First-principles data

tetragonal neodymium antimonide (space group I4/mmm, no. 139) was studied in DFT (PBEsol), where its electronic DOS in a window of about ±0.4 eV centered on the Fermi energy equals 2.779 states/eV per atom and its max. atomic spin moment m_s equals 3.004 μ_B. Experiment gives NdSb (antiferromagnetic phase of rock salt structure, Fm-3m) an ordered moment of 2.9 μB (for Nd).

Within DFT (PBEsol), Ruddlesden-Popper Sr2SnO4 (space group I4/mmm) (-2% biaxial strain in the (100) plane) is found to have a computed smallest direct gap of 3.541 eV. Experimentally, unstrained Sr2SnO4 (Cmce) has an optical gap of 4.6 eV (roughly, at an unstated temperature, by optical absorption).

trigonal Al2ErGe2 (space group P-3m1, no. 164) was studied in DFT (PBEsol), where its magnetic moment equals 0.48 μ_B/atom.

tetragonal AgAl2Cu (space group P4mm, no. 99) was studied in DFT (PBEsol), where its cell length a equals 2.800 Å, its unit-cell edge length c equals 7.577 Å, its density ρ equals 6.298 g/cm3, its average nearest-neighbour interatomic distance equals 2.663 Å, its shortest bond length from Ag to its first coordination sphere equals 2.752 Å and its longest Ag–X distance (X = first-shell neighbor) equals 2.808 Å.

Within PET-OMat-S (machine-learned potential), hexagonal AlC2W3 (space group P63/mmc, no. 194) is found to have a B_0 of 232 GPa.

trigonal AsGa3NP (space group P3m1, no. 156) (+1.2% (11-20) biaxial strain) was studied in DFT (PBE), where its cell volume per atom equals 18.9 Å³/atom.

Within DFT (PBE), rhombohedral BeBi2Ge (space group R3m, no. 160) is found to have a cell volume per atom of 29.0 Å³/atom.

Within DFT (PBEsol), Y3Sc3InN7 (space group R3m) (+1.5% biaxial strain in the (0001) plane) is found to have a lattice strain Δd/d_0 of the (0001) planes of -0.786 %.

Within AM05, orthorhombic AlB2InP4 (space group Amm2, no. 38) (+2% [001] uniaxial strain, lateral dimensions fixed) (remark: doubtful: the gap is so narrow that the bands may be inverted) is found to have an electron effective mass of 0.51 m₀.

Within DFT (PBEsol), monoclinic Al2PSbZr4 (space group Pm, no. 6) (-1.5% (001) biaxial strain) is found to have a cell volume per atom of 18.9 Å³/atom.

Within DFT (PBE), tetragonal La2Sb (space group I4/mmm, no. 139) (+0.8% (001) biaxial strain) is found to have an electronic DOS in a window of about ±0.2 eV centered on the Fermi energy of 1.327 states/eV per atom, an E_strained − E_unstrained of 1.243 meV atom⁻¹ and an average in-plane normal stress (+ tensile, − compressive) of 0.730 GPa.

monoclinic Cu7InO4 (space group C2/m, no. 12) (+2.4% (001) biaxial strain) was studied in DFT (PBE), where its cell length a equals 6.604 Å, its cell length b equals 6.221 Å, its unit-cell edge length c equals 8.858 Å, its density ρ equals 5.768 g/cm3, its average nearest-neighbour interatomic distance equals 1.920 Å and its shortest bond length from O to its first coordination sphere equals 1.852 Å.

monoclinic Fe3La2Ru3Si4 (space group P2/m, no. 10) (-0.5% strain applied along the [010] axis) was studied in DFT (r2SCAN), where its computed E_gap equals 0.00 eV.

orthorhombic boron nitride (space group Fmm2, no. 42) was studied in GFN1-xTB (tight binding), where its total energy with respect to the P-6m2 structure equals 0.12 meV atom⁻¹.

trigonal magnesium tin nitride (space group P3m1, no. 156) (under an applied pressure of 5 GPa) was studied in DFT-LDA, where its cell volume per atom equals 13.2 Å³/atom.

Within SevenNet-0 (machine-learned potential), trigonal Al2MoN4W (space group P3m1, no. 156) is found to have a cell volume per atom of 11.6 Å³/atom.